monoclinic mercury tungstate (C2/c, #15) was studied in r²SCAN, where its volume equals 14 Å³/atom. Experiment gives it a volume of 13.47 Å³/atom (295 K, diffraction).